Computed values

compound & symmetry & case & measured & theory & calculated band gap [eV] \\
\hline
AuGeAs$_2$ & C2/m & +0.75% biaxial strain in the (010) plane & - & DFT-r2SCAN & 0.00 \\
BaMgPd$_2$ & R$\bar{3}$m & - & - & r2SCAN+rVV10+SOC & 0.00 \\
TaRu$_3$ & I4/mmm & on the lattice of WRu3 & - & DFT-HSE06 & 0.00 \\
Lu$_{10}$CuAu & I4/mmm & +1.2% uniaxial strain along [001] & - & DFT-HSE06 & 0.00 \\
β-MoGe$_2$ & I4/mmm & - & MoGe2 (phase not stated): band gap = 0 eV (metallic, no gap) & optB88-vdW & 0.00 \\
MgCd$_4$Se$_5$ & I$\bar{4}$m2 & - & - & DFT-HSE06 & 1.82 \\
Cd$_3$Al$_2$Te$_6$ & R3 & - & - & DFT-HSE06 & 2.13 \\
Pb3Nb2O8 & R-3m & on the lattice of Ba3Nb2O8 & unstrained Pb3Nb2O8 (phase not stated): band gap = 2.72 eV & r2SCAN+rVV10 & 3.58 \\
Mg3Pd4In2 & P-3m1 & - & - & DFT-HSE06 & 0.00 \\
MnRh & Pmma & - & - & PBEsol+DMFT & 0.00 \\
MgScGaO$_4$ & Imma & - & - & GW (G₀W₀@HSE06) & 5.86 \\
MgCd$_2$HgS$_4$ & Amm2 & - & - & DFT-HSE06 & 1.90 \\
Ba$_4$Bi$_2$O & I4mm & on the lattice of Sr4Bi2O & - & DFT (LDA) & 0.17 \\
CsRbHOCl & P1 & - & - & evGW0@r2SCAN & 6.02 \\
CsRbBr2 & P4/mmm & on the lattice of CsRbCl2 & - & DFT-HSE06 & 6.05 \\
Ga2Al3N5 & Imm2 & at 10 GPa & Al0.6Ga0.4N (alloy, wurtzite, P63mc): band gap = 4.72 eV (film, 295 K, optical transmission) & DFT-PBEsol & 3.19 \\
PbB$_2$S$_3$F$_2$ & P31m & - & - & DFT-HSE06 & 4.08 \\
Fr$_2$Rb$_4$IBr$_5$ & C2/m & - & - & DFT-HSE06 & 4.71 \\
Mg2CdO3 & P-3m1 & - & - & evGW0@PBEsol & 3.91 \\
LuCoH$_6$ & R$\bar{3}$m & - & - & DD-RSH-CAM & 3.01 \\
Li$_2$Ga$_2$S$_3$Se & C2 & - & - & DFT-PBEsol & 2.74 \\
Cd2Zr3O8 & C2/m & - & - & DFT-HSE06 & 4.82 \\
Cs2Cd2SnTe4 & C2/m & - & - & TASK & 1.47 \\
Ba$_2$GeSe$_4$ & Ama2 & -2.4% biaxial strain in the (001) plane, other dimensions held & - & DFT-HSE06 & 2.67 \\
In$_4$Se$_5$S & Pm & on the lattice of Sc4Se5S & - & DD-RSH-CAM & 1.42 \\
magnesite (MgCO$_3$) & - & at 10 GPa & - & DFT-r2SCAN & 5.82 \\
Hf$_3$SSe$_4$Te & P3m1 & -0.5% uniaxial strain along [11-20] & - & r2SCAN+D3(BJ) & 0.00 \\
MgBe$_2$Se$_3$ & Cc & - & - & DFT-HSE06 & 3.58 \\
Mg$_3$BN$_3$ & P6$_3$/mmc & - & - & DFT-HSE06 & 2.60 \\
Cu$_2$CdGeS$_3$Se & Cm & - & - & DFT-PBEsol & 0.24 \\
LaInTe$_2$ & R3m & +2% uniaxial strain along [11-20], other dimensions held & - & SCAN0 & 1.88 \\
Ca$_3$S$_2$Te & P$\bar{3}$m1 & -1.5% biaxial strain in the (0001) plane & - & DD-r2SCANH & 2.35 \\